- tetragonal PbCsBr2Cl (P4/mmm), under biaxial strain of -1% in the (110) plane: LDA strain normal to the (110) plane 1.047 %
- BCT-zinc oxide: PBE+D3(BJ) formation energy -1.39 eV per atom; vs observed: ZnO (wurtzite, P63mc): formation enthalpy = -350.5 kJ/mol, or -1.816 eV/atom (298.15 K)
- Al4ZrC4 (P-3m1), +3% shear strain between [11-20] and [0001]: PBE density of states within about 0.4 eV of the Fermi level 0.120 states/eV per atom, energy relative to the unstrained cell 3.787 meV/atom, shear stress 3.417 GPa
- vanadium aluminum carbide MAX phase (P63/mmc): rVV10 volume 12.1 Å³ per atom
- RbKCl2 (P4/mmm), +1.5% uniaxial strain along [100]: PBE+D3(BJ) volume 33.6 Å³ per atom
- Pd6MnO8 (Fm-3m): SCAN calculated band gap 0.00 eV
- K2MgH4 (I4/mmm), +2.4% biaxial strain in the (001) plane: PBEsol lowest optical phonon at the zone centre (negative if imaginary) 105.7 cm⁻¹, mean electronic relative permittivity 3.277, long-wavelength refractive index (mean over directions) 1.810, birefringence (extraordinary less ordinary index) -0.047
- hexagonal WSiC2 (P63mc): PBE volume 11.8 Å³ per atom
- tetragonal titanium aluminide (P4/nmm), -1.5% uniaxial deformation along [100]: LDA density of states within about 0.2 eV of the Fermi level 0.946 states/eV per atom, mean Fermi velocity 2.515 10⁵ m/s
- Sr2NbZrO6 (P4/mmm): PBEsol lattice constant a 4.066 Å, lattice constant c 8.150 Å, density 5.612 g/cm³, mean distance to the nearest neighbour 2.189 Å, shortest distance from O to its first shell of neighbours 1.996 Å, longest distance from O to its first shell of neighbours 2.079 Å
- cubic Ag3Nb (Pm-3m), cell parameters taken from VAg3: MACE-MPA-0 (machine-learned potential) (remark: without LO-TO splitting) highest zone-center phonon 170 cm⁻¹
- trigonal NbMo3S5Se3 (P3m1): optB88-vdW density of states within about 0.4 eV of the Fermi level 0.261 states/eV per atom
- NbZr2TiO8 (P-4m2): PBE volume 11.0 Å³ per atom
- monoclinic Sn3GeSi2N8 (Pm): revPBE (remark: doubtful: it includes the strain energy of another functional's geometry) formation energy 0.01 eV per atom
- laitakarite (Bi4Se3), under biaxial strain of +3% in the (11-20) plane: PBE+D3(BJ) volume 30.9 Å³ per atom; vs observed: unstrained Bi4Se3 (R-3m): volume = 30.08 Å³/atom (diffraction)
- monoclinic Ru2GeSi (P21), under 4.5 GPa: PBE0@PBE (remark: doubtful: the step to a band edge, which was taken from another method's bands, may not hold here) calculated band gap 0.81 eV; vs observed: RuSi0.5Ge0.5 (alloy, P213) at ambient pressure: band gap = 0.2 eV (electrical transport)
- hcp lithium, -2% uniaxial deformation along [11-20]: r2SCAN+rVV10 volume 20.9 Å³ per atom; vs observed: unstrained Li (P63/mmc): volume = 21.34 Å³/atom (78 K, diffraction)
- cubic Ni2RhFe (F-43m): MACE-MPA-0 (machine-learned potential) formation energy 0.05 eV per atom
- orthorhombic Nb2CN (Pmmm), +0.75% uniaxial deformation along [010]: MACE-MPA-0 (machine-learned potential) energy relative to the unstrained cell 0.452 meV/atom, uniaxial stress, positive in tension 1.691 GPa
- orthorhombic MoNb (Cmmm), under 16 GPa: PBE lowest optical phonon at the zone centre (negative if imaginary) 202.1 cm⁻¹
- monoclinic Ni7PtGe2Si6 (Pm), under biaxial strain of +2.4% in the (010) plane: PBEsol density of states within about 0.4 eV of the Fermi level 0.314 states/eV per atom, energy relative to the unstrained cell 8.349 meV/atom, mean in-plane stress, positive in tension 3.710 GPa
- La2WMoN6 (Pmm2), -1.2% uniaxial strain along [010]: PBE lattice constant a 3.898 Å, lattice constant b 7.696 Å, lattice constant c 4.647 Å, density 7.642 g/cm³, mean distance to the nearest neighbour 2.017 Å, shortest distance from N to its first shell of neighbours 1.774 Å
- monoclinic Ni4SiGe3 (Pm): LDA density of states within about 0.2 eV of the Fermi level 0.323 states/eV per atom
- trigonal VCrP2 (P-3m1), cell parameters taken from CrVAs2: PBE density of states within about 0.2 eV of the Fermi level 0.605 states/eV per atom, mean Fermi velocity 2.902 10⁵ m/s, spin polarisation near the Fermi level 26.84 %, largest spin moment on one atom 3.120 μB